Computed values

| Compound | Space group | Case | expt. | Functional | Volume [A^3/atom] |
|---|---|---|---|---|---|
| 4Hb-tantalum(IV) sulfide | - | - | TaS2 (Fmm2): volume = 35.06 Å³/atom (diffraction) | optB86b-vdW | 19.0 |
| ordered Ge₀.₅Sn₀.₅S₁.₅Te₀.₅ | P3m1, trigonal | (0001) in-plane biaxial strain of -0.5% | - | rev-vdW-DF2 | 22.9 |
| BaZnO2 | R-3m | - | BaZnO2 (P3121): volume = 17.00 Å³/atom (diffraction) | vdW-DF3-opt1 | 21.7 |
| CoAuP | P4/nmm, tetragonal | - | - | DFT-PBEsol | 13.5 |